First-principles data

According to r2SCAN, Cr3Si in Pm-3n has a crystal cohesive energy of 3.93 eV/atom.
At the PBEsol, at 300 K with vibrations, on the crystal relaxed again in that level, zinc blende BP in No. 216 shows a volume of 12 Å³/atom. As measured, it has a volume of 11.68 Å³/atom (diffraction).
At the r²SCANh level, Th3P4-type La₃Te₄ shows a ΘD of 180 K. Measurements on it find a Debye temperature of 205 K (calorimetric, low-temperature heat capacity).
At the rev-vdW-DF2 level, LiBa₄Ga₅Se₁₂ in No. 114 shows a theoretical minimum direct band gap of 1.72 eV.
At the r2SCAN level, SrCu₂O₂ in No. 141 shows an a of 5.459 Å and a unit cell dimension c of 9.795 Å. In experiments on it, a = 5.48 Å (single crystal, X-ray diffraction).
At the LAK level, CsCu₂I₃ in No. 63 shows an a of 10.357 Å, a lattice parameter b of 13.421 Å and a unit cell dimension c of 6.344 Å. In the lab, it shows a = 10.505, b = 13.147, c = 6.072 Å (diffraction, on the paper's own axes).
According to SCAN, fluorite-type SrCl₂ in No. 225 has an elastic stiffness constant C33 of 81.1 GPa, an elastic stiffness constant C44 of 14.3 GPa and an elastic stiffness constant C66 of 14.3 GPa. In experiments on SrCl2 (Fm-3m), the C44 is 9.45 GPa (fluorite, single crystal, 300 K, ultrasonic).
According to AM05, Mo2C in Pbcn has a volume of 12 Å³/atom.